Experiment gives YNiSi3 (Cmmm) a Debye temperature of 466 K (orthorhombic Cmmm, single crystal, calorimetric, thermal relaxation calorimetry).
Task: estimate the vdW-DF3-opt2 result for YNiSi3 [Cmmm].
Answer: longitudinal speed of sound 7.15 km/s, transverse speed of sound 4.31 km/s and Debye temperature 559 K

Experiment gives Zr5Si3 (P63/mcm) a = 7.88 Å (Mn5Si3 type, carbon-stabilised).
Q: What does RPBE give for Mn5Si3-type Zr5Si3 [P63/mcm]?
A: The lattice constant a is 8.044 Å and the lattice constant c is 5.615 Å.

Experiment gives AgBiP2S6 (P-1) a volume of 21.67 Å³/atom (293 K, diffraction).
Task: estimate the vdW-DF2 result for AgBiP2S6 [P-1, No. 2].
Answer: volume 25.0 Å³/atom

When CaGa2O4 (Pna21) is measured, a = 10.189, b = 7.725, c = 9.032 Å (diffraction, on the paper's own axes).
Q: What does HSE06 give for CaGa2O4 [Pna21, No. 33]?
A: The lattice constant a is 10.334 Å, the lattice constant b is 7.781 Å and the lattice constant c is 9.173 Å.

Q: What does PBE0 give for LaIr3 [R-3m, No. 166]?
A: The volume is 18.3 Å³/atom.

Measurements on Cd3P2 (Pn-3m) find a volume of 22.25 Å³/atom (diffraction).
Task: estimate the BLYP result for tetragonal Cd3P2.
Answer: volume 26.4 Å³/atom

Experimentally, ThS2 (Pnma) has a formation enthalpy of -627 kJ/mol, or -2.17 eV/atom (orthorhombic).
Task: estimate the HSE06 result for cotunnite-type ThS2.
Answer: formation energy -2.23 eV/atom

Task: estimate the PBEsol result for uvarovite (Ca3Cr2Si3O12).
Answer: spin moment of Cr 2.36 μB